DFT results

At the r2SCAN+rVV10 level, PbY2I2 (space group P-3m1, No. 164) shows a hole mass (in the ab plane) of 0.54 m_e and a hole mass (along c) of 8.2 m_e. At the r2SCAN+rVV10 level, BaSrIrCu (space group R3m, No. 160) shows a bulk modulus of 28 GPa. According to r2SCAN+rVV10 shifted to the HSE06 gap, La2GeAt2 (space group P-3m1, No. 164) has a calculated onset above band gap of 0.12 eV, an onset of direct absorption at 10 per μm of 0.81 eV, a direct absorption at 589 nm of 19 per μm and an efficiency of an ideal solar cell 0.5 μm thick by direct absorption of 18.9 %. According to r2SCAN+U, CsRbMnF6 (space group F-43m, No. 216) has a nearest neighbours (Mn–F) of 1.81 Å, a nearest neighbours (Cs–F) of 3.11 Å and a nearest neighbours (Rb–F) of 3.11 Å. At the r2SCAN+rVV10 level, Sr3Pa2PuAs6 (space group C2/m, No. 12) shows a mean Bader basin volume (Sr) of 19.7 Å³, a mean Bader basin volume (Pa) of 21.9 Å³, a mean Bader basin volume (Pu) of 22.4 Å³ and a mean Bader basin volume (As) of 34.7 Å³. At the r2SCAN meta-GGA level, Li2AmO3 (space group Cmmm, No. 65) shows a net moment of 0.83 μB per atom. According to r2SCAN+rVV10, C14H14Au2Cl2FeO2 (space group P-1, No. 2) has an electrons per atom (filled shells, C 2p) of 2.8, a band centre from the valence band top (filled shells, C 2p) of -5.46 eV, an electrons per atom (filled shells, O 2p) of 4.0, a band centre from the valence band top (filled shells, O 2p) of -5.88 eV, an electrons per atom (filled shells, Cl 3p) of 5.6 and a band centre from the valence band top (filled shells, Cl 3p) of -2.05 eV. At the r2SCAN+rVV10 level, BaCu2Te2 (space group Pnma, No. 62) shows a volume of 25.3 Å³ per atom. In experiments on HfW2 (Fd-3m), the volume is 18.16 Å³/atom (diffraction). At the r2SCAN meta-GGA level, C15 HfW2 shows a volume of 18.2 Å³ per atom. At the r2SCAN meta-GGA level, CrRh2Se4 (space group C2/m, No. 12) shows an elastic constant (C46) of 3.4 GPa. At the r2SCAN+U level, SrNiF4 (space group Cmcm, No. 63) shows a mean electron mass of 11.00 electron masses. According to r2SCAN meta-GGA, Pt9AgIn2 (space group P4/mmm, No. 123) has a width of hyperbolic range of 0.00 eV and a mean interband ε2 from 800 to 2500 nm of 47. According to r2SCAN+rVV10, Zn(AsF6)2 (space group P-1, No. 2) has an electron mass within layers of 0.69 m_e, an electron density of states mass of 0.76 m_e, an effective density of conduction states at 300 K of 1.7e+19 per cm³, a distance to the next conduction band of 1.30 eV, a hole mass of 8.5 m_e and a hole mass within layers of 8.9 m_e. At the r2SCAN meta-GGA level, CeVOSe2 (space group C2/m) shows a states at the Fermi level per eV per atom of its element (Ce 5d) of 0.063, a states at the Fermi level per eV per atom of its element (Ce 4f) of 2.36, a states at the Fermi level per eV per atom of its element (V 3d) of 1.01, a states at the Fermi level per eV per atom of its element (O 2p) of 0.054 and a states at the Fermi level per eV per atom of its element (Se 4p) of 0.13. At the r2SCAN+rVV10 level, recoil-free γ-ray resonance absorption by antimony-121 in Sr2Sb2O2Te3 (space group C2/m, No. 12) shows an isomer shift against InSb (Sb) of -5.10 mm/s, a quadrupole coupling (Sb) of 4.90 mm/s, a field gradient Vzz (Sb) of -11.2 ×10²¹ V/m² and a field gradient's asymmetry (Sb) of 0.33. At the r2SCAN meta-GGA level, LaPd4As3 (space group P4/mmm, No. 123) shows a plasma frequency of 4.35 eV, a rms Fermi velocity of 5.26 ×10⁵ m/s, a resistivity times mean free path of 14.2 ×10⁻¹⁶ Ω m², a lowest plasma frequency of 3.69 eV, a highest plasma frequency of 4.65 eV and a resistivity times mean free path along best axis of 12.4 ×10⁻¹⁶ Ω m². According to r2SCAN meta-GGA, TaNi5Zn2 (space group I4/mmm, No. 139) has a colour CIELAB (L*) of 85, a colour CIELAB (a*) of -3, a colour CIELAB (b*) of 5 and a colour CIELAB (C*) of 6. At the r2SCAN meta-GGA level, TlPt3O4 (space group Fm-3m) shows an elastic constant (C11) of 229 GPa, an elastic constant (C12) of 155 GPa and an elastic constant (C44) of 56.4 GPa. According to r2SCAN+rVV10 shifted to the HSE06 gap, Fr2LiAlP2 (space group Ibam, No. 72) has a refractive index at long wavelengths of 2.60, an electronic permittivity of 6.79, a refractive index at 589 nm of 2.99, a birefringence at long wavelengths of 0.082, a birefringence at 589 nm of 0.171 and an onset of direct absorption at 1 per μm of 2.23 eV. According to r2SCAN meta-GGA, ScPd6Cu (space group Fm-3m, No. 225) has a plasma frequency of 4.99 eV, a rms Fermi velocity of 4.16 ×10⁵ m/s and a resistivity times mean free path of 9.73 ×10⁻¹⁶ Ω m². According to GW (G₀W₀@r2SCAN), Hf2ON2 (space group I4/mmm, No. 139) has a calculated band gap of 3.38 eV. At the r2SCAN meta-GGA level, Nb2Co5GaB2 (space group P4/mbm) shows a plasma frequency of 2.74 eV, a rms Fermi velocity of 2.37 ×10⁵ m/s, a resistivity times mean free path of 17.6 ×10⁻¹⁶ Ω m², a lowest plasma frequency of 2.22 eV, a highest plasma frequency of 3.56 eV and a resistivity times mean free path along best axis of 10.6 ×10⁻¹⁶ Ω m². At the r2SCAN meta-GGA level, Ni2TaSn (space group P63/mmc, No. 194) shows a permittivity at 633 nm (ε1) of 17 and a permittivity at 633 nm (ε2) of 17. At the r2SCAN meta-GGA level, Tl2RhF8 (space group C2/m) shows an electrons per atom (filled shells, F 2p) of 5.5 and a band centre from the Fermi level (filled shells, F 2p) of -4.97 eV.